{"formula": "fcc palladium", "experimental value": "a = 3.89 Å (cubic), density = 12.023 g/cm³ (296 K, annealed)", "xc": "r²SCAN", "length of lattice vector a [Å]": 3.914, "volumetric mass density [g cm⁻³]": 11.79, "average nearest-neighbor distance [Å]": 2.767, "smallest separation between any palladium atom and another atom [Å]": 2.767}
{"formula": "Y2ScZn", "sg": "P4mm", "xc": "r²SCAN", "length of lattice vector a [Å]": 3.467, "length of lattice vector c [Å]": 8.639, "volumetric mass density [g cm⁻³]": 4.607, "average nearest-neighbor distance [Å]": 3.072}
{"formula": "LiAgAl2Se4", "sg": "I-4", "xc": "HSE", "length of lattice vector a [Å]": 5.944, "length of lattice vector c [Å]": 10.87, "volumetric mass density [g cm⁻³]": 4.192, "average nearest-neighbor distance [Å]": 2.452}
{"formula": "Ti2WAl", "sg": "P4/mmm", "xc": "r²SCAN", "length of lattice vector a [Å]": 3.249, "length of lattice vector c [Å]": 6.101, "volumetric mass density [g cm⁻³]": 7.904, "average nearest-neighbor distance [Å]": 2.737, "average distance from Ti to its 14 nearest neighbors [Å]": 2.940}
{"formula": "Ga2AlN2P", "sg": "P3m1", "case": "+2% isotropic strain within the (11-20) plane", "xc": "r²SCAN", "length of lattice vector a [Å]": 3.403, "length of lattice vector c [Å]": 8.625, "volumetric mass density [g cm⁻³]": 4.398, "average nearest-neighbor distance [Å]": 2.035, "shortest Ga–X distance (X in the first shell) [Å]": 1.978, "maximum first-shell Ga–neighbour separation r_max [Å]": 2.062}
{"formula": "LaYTa2O8", "sg": "P2", "case": "+2.4% isotropic strain within the (001) plane", "xc": "r²SCAN", "length of lattice vector a [Å]": 5.338, "lattice parameter b [Å]": 5.738, "length of lattice vector c [Å]": 5.305, "volumetric mass density [g cm⁻³]": 7.381, "average nearest-neighbor distance [Å]": 1.996, "shortest Ta–X distance (X in the first shell) [Å]": 1.877}
{"formula": "rutile MgF2", "sg": "P42/mnm", "experimental value": "a = 4.65, c = 3.07 Å (C4 (rutile) type), density = 3.18 g/cm³ (sellaite)", "xc": "GGA-PBEsol", "length of lattice vector a [Å]": 4.625, "length of lattice vector c [Å]": 3.055, "volumetric mass density [g cm⁻³]": 3.166, "average nearest-neighbor distance [Å]": 1.984}
{"formula": "ordered Mg0.4Zn0.6Se0.6Te0.4", "sg": "Cm", "xc": "r²SCAN", "length of lattice vector a [Å]": 14.02, "lattice parameter b [Å]": 4.213, "length of lattice vector c [Å]": 10.37, "volumetric mass density [g cm⁻³]": 4.606, "average nearest-neighbor distance [Å]": 2.521, "β (conventional cell) [°]": 119.8}
{"formula": "GeSi3", "sg": "P-4m2", "case": "+0.75% biaxial strain in the (001) plane", "xc": "r²SCAN", "length of lattice vector a [Å]": 3.913, "length of lattice vector c [Å]": 5.456, "volumetric mass density [g cm⁻³]": 3.119, "average nearest-neighbor distance [Å]": 2.377, "shortest Si–X distance (X in the first shell) [Å]": 2.369, "maximum first-shell Si–neighbour separation r_max [Å]": 2.401}
{"formula": "antifluorite dilithium oxide", "case": "+1.5% strain applied along the [111] axis", "experimental value": "unstrained Li2O (Fm-3m): a = 4.61 Å (300 K, neutron diffraction), density = 2 g/cm³ (293 K)", "xc": "GGA-PBEsol", "length of lattice vector a [Å]": 4.599, "volumetric mass density [g cm⁻³]": 2.040, "average nearest-neighbor distance [Å]": 1.984, "shortest O–X distance (X in the first shell) [Å]": 1.984, "maximum first-shell O–neighbour separation r_max [Å]": 2.015, "average strain perpendicular to the loading direction [%]": -0.307}
{"formula": "WNi3Mg2", "sg": "P4/mmm", "xc": "r²SCAN", "length of lattice vector a [Å]": 2.740, "length of lattice vector c [Å]": 10.72, "volumetric mass density [g cm⁻³]": 8.433, "average nearest-neighbor distance [Å]": 2.612}
{"formula": "GeSb2SeTe3", "sg": "R3m", "xc": "r2SCAN+rVV10", "length of lattice vector a [Å]": 4.187, "length of lattice vector c [Å]": 41.12, "volumetric mass density [g cm⁻³]": 6.207, "average nearest-neighbor distance [Å]": 2.909}
{"formula": "TaP", "sg": "I41md", "case": "-3.6% uniaxial strain along [001]", "experimental value": "unstrained TaP (I41md): density = 11.1 g/cm³; unstrained TaP (body-centered tetragonal, I41md): a = 3.318, c = 11.347 Å", "xc": "r²SCAN", "length of lattice vector a [Å]": 3.353, "length of lattice vector c [Å]": 11.00, "volumetric mass density [g cm⁻³]": 11.38, "average nearest-neighbor distance [Å]": 2.502, "shortest P–X distance (X in the first shell) [Å]": 2.502, "maximum first-shell P–neighbour separation r_max [Å]": 2.534}
{"formula": "ScPd", "sg": "Pm-3m", "experimental value": "a = 3.283 Å (experimental lattice constant quoted from earlier work)", "xc": "GGA-PBEsol", "length of lattice vector a [Å]": 3.267, "volumetric mass density [g cm⁻³]": 7.209, "average nearest-neighbor distance [Å]": 2.829, "average distance from Sc to its 8 nearest neighbors [Å]": 2.829}
{"formula": "1T-VTe2", "sg": "P-3m1", "experimental value": "a = 3.689, c = 6.405 Å (CdI2 type)", "xc": "r2SCAN+D3(BJ)", "length of lattice vector a [Å]": 3.699, "length of lattice vector c [Å]": 6.484, "volumetric mass density [g cm⁻³]": 6.618, "average nearest-neighbor distance [Å]": 2.708, "average distance from Te to its 3 nearest neighbors [Å]": 2.708}
{"formula": "Ga3AlP4", "sg": "P-4m2", "case": "+1.5% biaxial strain in the (001) plane", "xc": "r²SCAN", "length of lattice vector a [Å]": 3.919, "length of lattice vector c [Å]": 10.75, "volumetric mass density [g cm⁻³]": 3.621, "average nearest-neighbor distance [Å]": 2.375, "shortest P–X distance (X in the first shell) [Å]": 2.374, "maximum first-shell P–neighbour separation r_max [Å]": 2.379}
{"formula": "Ba2IrZnO6", "sg": "Fm-3m", "xc": "r²SCAN", "remark": "not the ground state", "length of lattice vector a [Å]": 8.096, "volumetric mass density [g cm⁻³]": 7.864, "average nearest-neighbor distance [Å]": 2.142, "shortest O–X distance (X in the first shell) [Å]": 1.941, "maximum first-shell O–neighbour separation r_max [Å]": 2.107}
{"formula": "VTiSiC3", "sg": "P3m1", "case": "at 6 GPa", "xc": "r²SCAN", "length of lattice vector a [Å]": 3.132, "length of lattice vector c [Å]": 7.952, "volumetric mass density [g cm⁻³]": 4.006, "average nearest-neighbor distance [Å]": 1.907, "shortest Ti–X distance (X in the first shell) [Å]": 1.986, "maximum first-shell Ti–neighbour separation r_max [Å]": 2.085}
{"formula": "HfZr2", "sg": "P-62m", "xc": "r²SCAN", "length of lattice vector a [Å]": 5.594, "length of lattice vector c [Å]": 5.119, "volumetric mass density [g cm⁻³]": 8.641, "average nearest-neighbor distance [Å]": 3.164}
{"formula": "CsH2N", "sg": "Cm", "case": "-1% isotropic strain within the (100) plane", "experimental value": "unstrained CsH2N (tetragonal, P4/nmm): density = 3.7 g/cm³ (298 K)", "xc": "r²SCAN", "length of lattice vector a [Å]": 7.370, "lattice parameter b [Å]": 4.959, "length of lattice vector c [Å]": 4.202, "volumetric mass density [g cm⁻³]": 3.324, "average nearest-neighbor distance [Å]": 1.514, "shortest Cs–X distance (X in the first shell) [Å]": 2.983}
{"formula": "Ba2Bi2O2S3", "sg": "C2/m", "case": "-2.25% biaxial strain in the (100) plane", "xc": "r²SCAN", "length of lattice vector a [Å]": 13.79, "lattice parameter b [Å]": 3.988, "length of lattice vector c [Å]": 9.617, "volumetric mass density [g cm⁻³]": 6.241, "average nearest-neighbor distance [Å]": 2.432, "shortest O–X distance (X in the first shell) [Å]": 2.064}
{"formula": "fluorite-type cobalt disilicide", "sg": "Fm-3m", "experimental value": "a = 5.36 Å (fluorite, 298 K), density = 4.95 g/cm³ (cubic)", "xc": "r²SCAN", "length of lattice vector a [Å]": 5.314, "volumetric mass density [g cm⁻³]": 5.095, "average nearest-neighbor distance [Å]": 2.301, "average distance from Co to its 8 nearest neighbors [Å]": 2.301}
{"formula": "NaS", "sg": "P-1", "experimental value": "NaS (α, Na2O2 type, P-62m): density = 2.01 g/cm³", "xc": "r²SCAN", "length of lattice vector a [Å]": 4.518, "lattice parameter b [Å]": 4.924, "length of lattice vector c [Å]": 5.425, "volumetric mass density [g cm⁻³]": 1.882, "average nearest-neighbor distance [Å]": 2.463}
{"formula": "chalcopyrite ZnSnP2", "sg": "I-42d", "case": "at 1 GPa", "experimental value": "ZnSnP2 (chalcopyrite, I-42d) at ambient pressure: a = 5.651, c = 11.302 Å (ordered, X-ray diffraction), density = 4.52 g/cm³ (298 K, X-ray)", "xc": "r²SCAN", "length of lattice vector a [Å]": 5.622, "length of lattice vector c [Å]": 11.27, "volumetric mass density [g cm⁻³]": 4.585, "average nearest-neighbor distance [Å]": 2.403, "shortest P–X distance (X in the first shell) [Å]": 2.367, "maximum first-shell P–neighbour separation r_max [Å]": 2.510}
{"formula": "TiMoSi2C4", "sg": "P3m1", "case": "at 16 GPa", "xc": "r²SCAN", "length of lattice vector a [Å]": 3.093, "length of lattice vector c [Å]": 10.54, "volumetric mass density [g cm⁻³]": 4.716, "average nearest-neighbor distance [Å]": 1.884, "shortest Ti–X distance (X in the first shell) [Å]": 1.928, "maximum first-shell Ti–neighbour separation r_max [Å]": 2.074}
{"formula": "ordered AlP0.375As0.5Sb0.125", "sg": "Pm", "xc": "r²SCAN", "length of lattice vector a [Å]": 6.937, "lattice parameter b [Å]": 4.006, "length of lattice vector c [Å]": 13.28, "volumetric mass density [g cm⁻³]": 3.336, "average nearest-neighbor distance [Å]": 2.417, "β (conventional cell) [°]": 100.1}
{"formula": "potassium aurate(III)", "sg": "Cmcm", "case": "+1.5% isotropic strain within the (001) plane", "experimental value": "unstrained KAuO2 (Pmmm): density = 7.06 g/cm³ (X-ray powder diffraction)", "xc": "r²SCAN", "length of lattice vector a [Å]": 4.295, "lattice parameter b [Å]": 12.17, "length of lattice vector c [Å]": 5.986, "volumetric mass density [g cm⁻³]": 5.690, "average nearest-neighbor distance [Å]": 2.183, "shortest O–X distance (X in the first shell) [Å]": 2.007}
{"formula": "Ba2AuIn3", "sg": "Cm", "case": "at 2 GPa", "xc": "r²SCAN", "length of lattice vector a [Å]": 11.65, "lattice parameter b [Å]": 5.030, "volumetric mass density [g cm⁻³]": 7.612, "average nearest-neighbor distance [Å]": 3.083, "shortest Au–X distance (X in the first shell) [Å]": 2.884, "relative change in volume ΔV/V_0 [%]": -4.725}
{"formula": "SrIr2In2", "sg": "I4/mmm", "xc": "r²SCAN", "length of lattice vector a [Å]": 4.505, "length of lattice vector c [Å]": 11.07, "volumetric mass density [g cm⁻³]": 10.37, "average nearest-neighbor distance [Å]": 2.746}
{"formula": "germanium ditelluride", "sg": "P21/c", "case": "at 1.5 GPa", "xc": "r2SCAN+D3(BJ)", "length of lattice vector a [Å]": 6.979, "lattice parameter b [Å]": 8.115, "length of lattice vector c [Å]": 6.878, "volumetric mass density [g cm⁻³]": 5.916, "average nearest-neighbor distance [Å]": 2.598, "shortest Ge–X distance (X in the first shell) [Å]": 2.595}
{"formula": "ZnAlBS4", "sg": "I-4", "xc": "r²SCAN", "length of lattice vector a [Å]": 5.350, "length of lattice vector c [Å]": 9.162, "volumetric mass density [g cm⁻³]": 2.931, "average nearest-neighbor distance [Å]": 2.039}
{"formula": "cubic monocalcium silicate perovskite", "experimental value": "density = 4.258 g/cm³ (cubic perovskite, 298 K, zero-pressure value from equation-of-state fit, DAC X-ray diffraction)", "xc": "r²SCAN", "length of lattice vector a [Å]": 3.571, "volumetric mass density [g cm⁻³]": 4.236, "average nearest-neighbor distance [Å]": 1.933, "shortest Ca–X distance (X in the first shell) [Å]": 2.525, "maximum first-shell Ca–neighbour separation r_max [Å]": 2.525}